Al3PAs2 (P3m1) by GW (G0W0 from PBE) -> theoretical VBM–CBM gap 1.97 eV
B2C6Cu3V7 (P6/mmm, #191) by DFT (PBE) -> magnetization M 0.00 μ_B/atom
MnN2Si (Pna21, #33) by DFT (PBE) -> theoretical lowest direct bandgap 1.538 eV
t-HfO2 by CHGNet 0.3.0 (machine-learned potential) -> lowest optical-branch frequency at the BZ center (negative for an imaginary mode) -42.59 cm^-1
Fe5Mo3 (Im-3m), +2.4% biaxial strain in the (111) plane by DFT (PBE) -> V/N 13.5 Å3/atom
ScCrB4 (Pmmm) by DFT (PBE) -> electronic DOS in a window of about ±0.2 eV centered on the Fermi energy 0.230 states/eV per atom, near-EF spin polarization 26.76 %, maximum site-projected spin moment 1.236 Bohr magnetons
TiRu2IrO8 (Pmmm) by SevenNet-0 (machine-learned potential) -> V/N 10.9 Å3/atom
Ge2S5SbSc (P3m1, #156) by DFT-LDA -> average electron effective mass 0.76 mₑ
ordered Ga0.5Al0.5N (P3m1, #156), under biaxial strain of -1% in the (0001) plane by PET-OMat-S (machine-learned potential) -> strain-induced change in total energy 3.100 meV per atom, average in-plane normal stress (+ tensile, − compressive) -4.519 GPa
CaO3Ru (I4/mcm, #140) by SevenNet-l3i5 (machine-learned potential) -> lowest optical-branch frequency at the BZ center (negative for an imaginary mode) -152.3 cm^-1
TeCr3O8 (Pm) by DFT (PBEsol) -> electronic DOS in a window of about ±0.4 eV centered on the Fermi energy 0.325 states/eV per atom, near-EF spin polarization 93.66 %, maximum site-projected spin moment 2.268 Bohr magnetons
BiSb3Se2Te4 (R3m) by HSE06 hybrid DFT (remark: doubtful: the gap is so narrow that the bands may be crossed or inverted) -> theoretical lowest direct bandgap 0.058 eV
AuIn (Cmmm, #65), at a pressure of 1.5 GPa by DFT (PBEsol) -> electronic DOS in a window of about ±0.2 eV centered on the Fermi energy 0.257 states/eV per atom, mean Fermi speed 13.49 10⁵ m/s
SSe3Sn6Te2 (Pm, #6) by PET-OMAD-S (machine-learned potential) (remark: without LO-TO splitting) -> top zone-centre optical mode 170 cm^-1
BeZnSe2 (P3m1), +4.5% shear strain between [0001] and [11-20] by r2SCAN meta-GGA -> strain-induced change in total energy 4.195 meV per atom, shear component of the stress tensor 1.490 GPa
Ni15Al4Sn (P4/mmm) by DFT (PBE) -> magnetization M 0.15 μ_B/atom
In3N4Ti (Pm-3m, #221) by SevenNet-l3i5 (machine-learned potential) -> lowest optical-branch frequency at the BZ center (negative for an imaginary mode) -226.7 cm^-1
InLi2Pt (F-43m, #216) by DFT (PBE) -> bulk modulus B0 72 GPa
CdCl2 (R-3m, #166) by r²SCAN+D3(BJ)-ATM -> single-crystal elastic constant C33 20.67 GPa, single-crystal elastic constant C44 6.05 GPa, Poisson's ratio from the Hill-averaged bulk and shear moduli 0.286
Br3CsPb (Pm-3m, #221), lattice parameters set to CsPbI3 values by DFT-LDA -> hole effective mass (harmonic mean over directions) 0.212 mₑ; vs measured: unstrained Br3CsPb (Pnma): hole mass = 0.26 m_e (angle-resolved photoelectron spectroscopy)
AlBP2 (R3m, #160) by HSE06@PBE -> theoretical lowest direct bandgap 2.355 eV
willemite-II N4Si3, -1% uniaxial strain parallel to [111] by PET-OMAD-S (machine-learned potential) -> lowest optical-branch frequency at the BZ center (negative for an imaginary mode) 262.1 cm^-1
N5Sc4Y (Immm, #71), [100]–[010] shear strain: +4.5% by PET-OMAD-S (machine-learned potential) -> strain-induced change in total energy 11.15 meV per atom, shear component of the stress tensor 6.694 GPa
2H-S2Sn (P-3m1, #164), under biaxial strain of -1.6% in the (0001) plane by DFT-LDA -> V/N 21.4 Å3/atom
Fe5Ni2Pt3 (P4/mmm, #123), at a pressure of 2.5 GPa by TPSS -> theoretical VBM–CBM gap 0.00 eV
Br6PbTi (R3, #146) by PET-OMat-S+D3(BJ) (machine-learned potential) -> single-crystal elastic constant C44 6.51 GPa, Poisson's ratio from the Hill-averaged bulk and shear moduli 0.290
ordered Ga0.5Al0.5BN2 (P-6m2, #187), at a pressure of 4 GPa by DFT-LDA -> hole effective mass (harmonic mean over directions) 0.548 mₑ
GeIrRuSi (P4mm, #99) by DFT (PBEsol) (remark: without LO-TO splitting) -> top zone-centre optical mode 395 cm^-1
GeO, sheet by rSCAN -> valence band maximum below the vacuum level 5.92 eV
S2Zr, free-standing 2D crystal, uniaxial Δa/a0 = -1.5%, with a the shortest lattice vector by DFT-LDA -> valence band maximum below the vacuum level 6.45 eV
cubic perovskite CaO3Ti by DFT (PBE) (remark: doubtful) -> hole effective mass (harmonic mean over directions) 1.176 mₑ
Ca2H4MgO10P2 (P-1, #2) by PBE0@PBE -> theoretical lowest direct bandgap 8.433 eV